r2SCAN+rVV10 gives CdGa₂Te₃ (space group P1) (nonmagnetic calculation) a mass density of 5.34 g/cm³ and a cohesive energy of 2.72 eV atom⁻¹.
r2SCAN gives ErNiAl₄ (space group Cmcm) an RMS Fermi velocity v_F,rms of 6.16 10⁵ m/s.
an optimally tuned hybrid with spin-orbit coupling predicts that MgSb2O6 (space group P42/mnm) has a calculated E_g of 4.11 eV. As measured, it has an optical gap of 4.3 eV (powder, optical).
HSE06 with independent particles gives CdGa₄P₄S (space group R3m) (wavelength: 589) an optical absorption coefficient at 589 nm (HSE06 bands) of 0 per μm and an ε_∞ (HSE06-IPA) of 7.65.
r2SCAN predicts that NiSO4 (space group Cmcm) has a mass density of 4.03 g/cm³, an E_hull (compound itself excluded from the hull) of -97 meV atom⁻¹ and a cohesive energy of 4.57 eV atom⁻¹. In the lab, it shows a density of 4.01 g/cm³ (orthorhombic, 298 K).
r2SCAN+U ΔSCF, scaled to measurement predicts that Sr(N₃)Cl (space group P2₁/m) has an est. first 4f-to-5d transition energy of Ce(III) in absorption of 4.09 eV.
a hydrogen-like model (on r2SCAN+rVV10's band mass) predicts that the S_Sb defect in Ga₇AlSb₈ (space group F4̄3m) (remark: a hydrogen-like estimate) has a depth of the defect donor level from the conduction band edge (HSE06 hybrid functional) of 0.01 eV and a HSE06 energy separation between the deepest defect level and the nearest band edge of 0.01 eV.
r2SCAN predicts that CdBe₄Te₅ (space group I4̄) has a K_0 of 55 GPa.
PBEsol predicts that the (111) face of perovskite-type LuRh₃B has an E_vac − E_F of 4.72 eV.
r2SCAN gives Cu₇Sb (space group P2₁/m) a net magnetic moment μ of 0.00 μB/atom.
HSE06 with spin-orbit coupling where it matters, averaged at 300 K, over all directions predicts that BaCdAsF (space group P4/nmm) has an average hole effective mass (HSE06) of 0.56 m0.
r2SCAN+rVV10 gives the (211) face of In₅Bi₃ (space group I4/mcm) an E_vac − E_F of 4.15 eV.